compound & space group & system & measured & functional & remark & result \\
\hline
perovskite MgGeO3 & Pnma & - & MgGeO3 (ilmenite, R-3): density = 4.97 g/cm³ & r2SCAN & - & unit-cell parameter a 5.131 Å; lattice constant b 7.232 Å; length of lattice vector c 4.942 Å; mass density 5.249 g/cm³; mean distance to the closest neighbouring atom 1.920 Å \\
coesite (SiO₂) & - & +0.8% biaxial strain in the (010) plane & - & PET-MAD-S 1.6 (machine-learned potential) & - & E_strain 1.049 meV atom⁻¹; avg. in-plane stress (+ = tension) 1.832 GPa \\
ScNi2 & Fd-3m & - & volume = 13.84 Å³/atom (diffraction) & r2SCAN+rVV10 & - & volume per atom 13.3 Å³/atom \\
HfW₃C₂N₂ & C2/m, monoclinic & - & - & r2SCAN & - & mass density 15.03 g/cm³; mean distance to the closest neighbouring atom 2.193 Å; unit-cell parameter a 12.53 Å; lattice constant b 2.965 Å; length of lattice vector c 5.086 Å; ∠(a, c) of the conventional cell 113.8 ° \\
C2H6Zn & P21/c & at 1 GPa & - & r2SCAN+D3(BJ) & - & calculated direct band gap 4.740 eV \\
LiZnCdGaSe4 & I-4 & +1.5% biaxial strain in the (110) plane & - & r2SCAN & - & directional harmonic mean hole mass ⟨1/mh*⟩⁻¹ 0.403 m_e; E_strain 2.926 meV atom⁻¹; avg. in-plane stress (+ = tension) 1.235 GPa \\
HfW4Si3C8 & P3m1 & +1.5% biaxial strain in the (0001) plane & - & HSE06 & - & near-Fermi-level density of states (DOS, window half-width ≈ 0.4 eV) 0.329 states/eV per atom \\
CaNi2Sb2O4Se2 & I4/mmm & - & - & PBEsol+DMFT & - & largest persistent d-electron local moment in the paramagnet 0.129 μ_B; largest instantaneous d-electron local moment 1.023 μ_B; effective mass enhancement 1.369 \\
Li₂TaO₃ & C2/m, monoclinic & C2/m order & - & r2SCAN & - & unit-cell parameter a 5.231 Å; lattice constant b 8.789 Å; length of lattice vector c 5.239 Å; mass density 7.042 g/cm³; mean distance to the closest neighbouring atom 2.013 Å; ∠(a, c) of the conventional cell 108.0 ° \\
Ta₂Ni₁₂Si₇ & P-3, trigonal & - & - & PBEsol & - & volume per atom 11.8 Å³/atom \\
Ta₃Nb₄Co₆ & R-3m, rhombohedral & - & - & MACE-MPA-0 (machine-learned potential) & - & frequency of the lowest Γ-point optical mode (negative values denote imaginary frequencies) 71.32 cm^-1 \\
ScGe2BiTe5 & P3m1 & -3% biaxial strain in the (0001) plane, other dimensions held & - & evGW0@r2SCAN & - & calculated Eg 0.76 eV \\
Na₂NiO₂ & Immm, orthorhombic & -1.5% biaxial strain in the (100) plane & - & mBJ & - & calculated Eg 2.67 eV \\
ScNi3Si2 & P6/mmm & on the lattice of YNi3Si2 & - & PBEsol & - & total magnetic moment per atom 0.00 Bohr magnetons per atom \\
LaNiO₆Br & P312, trigonal & - & - & HISS & not the ground state & frequency of the lowest Γ-point optical mode (negative values denote imaginary frequencies) 125.2 cm^-1 \\
HfZrSn2O8 & Pm & - & - & r2SCAN & - & mass density 7.531 g/cm³; mean distance to the closest neighbouring atom 2.037 Å; unit-cell parameter a 6.031 Å; lattice constant b 3.463 Å; length of lattice vector c 7.185 Å; ∠(a, c) of the conventional cell 111.0 ° \\
ordered Ga₀.₆₂₅Al₀.₃₇₅N & R3m, rhombohedral & - & - & PET-OMAD-S (machine-learned potential) & - & enthalpy of formation -0.93 eV/atom \\
Mg₃NiO₄ & Cmmm, orthorhombic & - & - & PBEsol & doubtful & electron band mass 1.51 m_e \\
Pr2ZrO2 & I4/mmm & - & - & MACE-MPA-0 (machine-learned potential) & - & second-order elastic constant C44 16.34 GPa; Poisson's ratio νH in the Hill approximation 0.378; longitudinal sound speed in the polycrystalline material 3.852 km/s; speed of sound (shear waves, polycrystal) 1.704 km/s; elastic Debye temperature θD 201.2 K \\
NbAs & I41md & +2.25% shear strain between [100] and [001] & - & HSE06 & - & E_strain 2.084 meV atom⁻¹; τ 1.953 GPa \\
Ag₄Cu₃Al & I4/mmm, tetragonal & +3.6% uniaxial strain along [001], other dimensions held & - & LDA & - & near-Fermi-level density of states (DOS, window half-width ≈ 0.2 eV) 0.289 states/eV per atom \\
Ga₆AlPSb₆ & Imm2, orthorhombic & - & - & LDA & doubtful: it includes the strain energy of another functional's geometry & enthalpy of formation -0.18 eV/atom \\
MoF₆ & Im-3m, cubic & at 6 GPa & MoF6 (Pnma) at ambient pressure: volume = 14.21 Å³/atom (diffraction) & vdW-DF2 & - & volume per atom 15.3 Å³/atom \\
Pd9NiAg2 & P4/mmm & -3% biaxial strain in the (001) plane & - & TM & - & near-Fermi-level density of states (DOS, window half-width ≈ 0.4 eV) 1.137 states/eV per atom; near-EF spin polarization -21.65 % \\